Simulation summary

Within DFT-r2SCAN, AlCuSSe (space group C2/m) is found to have an average Al-site bond length (9 nearest neighbors) of 2.797 Å.

Within rVV10, Rh5Co (space group P-3m1) (remark: doubtful: the k-mesh, or the interpolation on it, may be too coarse) is found to have an E_MAE (easy axis > 0) of 0.050 meV/atom and a magnetocrystalline anisotropy energy per unit volume (positive values favor an easy axis) of 0.567 MJ/m³.

PbMg3SrN4 (space group No. 8) (+3% uniaxial strain along [001]) was studied in DFT-r2SCAN, where its longest N bond length in the first coordination shell equals 2.490 Å and its avg. transverse strain ε_T equals -0.479 %.

Ti3Ta (space group No. 139) was studied in WC, where its near-Fermi-level density of states (DOS, window half-width ≈ 0.2 eV) equals 1.559 states/eV per atom and its average Fermi velocity equals 3.055 10⁵ m/s.

Within PET-OMAD-S (machine-learned potential), Hg3MgTeSe3 (space group No. 8) is found to have an atomic volume of 29.6 A^3/atom.

CuLa3SiS7 (space group No. 173) was studied in DFT-PBEsol, where its atomic volume equals 21.7 A^3/atom.

Ta2As2SO (space group No. 2) was studied in DFT-r2SCAN, where its near-Fermi-level density of states (DOS, window half-width ≈ 0.4 eV) equals 0.347 states/eV per atom.

Within optB88-vdW, HgO (space group No. 160) is found to have a computed E_g of 0.00 eV. As measured, HgO (Pnma) has a band gap of 1.9 eV (powder).

Within DFT-PBEsol, ordered Ga0.5Al0.5N (space group No. 156) (P3m1 order with 25% unlike pairs) is found to have a formation energy from the elements of -1.07 eV/atom.

Bi3Sb2Se (space group Immm) was studied in DFT-r2SCAN, where its formation energy from the elements equals -0.02 eV/atom.

GeS2 (space group No. 137) (at 4 GPa) was studied in HSE06+D3, where its computed E_g^dir equals 2.636 eV and its harmonic average of the effective mass of holes over crystal directions equals 1.093 m₀.

Within PBEsol+D3, MgGeN2 (space group No. 8) is found to have a computed E_g^dir of 1.483 eV. Measurements on MgGeN2 (Pna21) find a band gap of 4.28 eV (film, optical transmittance).

IrCo6Ge4 (space group No. 156) was studied in vdW-DF2 (remark: doubtful: it includes the strain energy of another functional's geometry), where its formation energy from the elements equals 0.31 eV/atom.

Cu2CdSiSe2Te2 (space group Fmm2) (-2.25% biaxial strain in the (100) plane) was studied in DFT-r2SCAN, where its atomic volume equals 24.5 A^3/atom.

CoPTe (space group No. 198) was studied in DFT-HSE06, where its atomic volume equals 16.3 A^3/atom.

Within DFT-r2SCAN, SnHf2C MAX phase is found to have a calculated density of 11.73 g cm⁻³, an average nearest-neighbor distance of 2.471 Å, a unit-cell parameter a of 3.331 Å, a c lattice constant of 14.37 Å and an average Sn-site bond length (12 nearest neighbors) of 3.193 Å. Measurements on SnHf2C (P63/mmc) find a density of 11.8 g/cm³ (theoretical density from lattice parameters) and a = 3.32, c = 14.388 Å.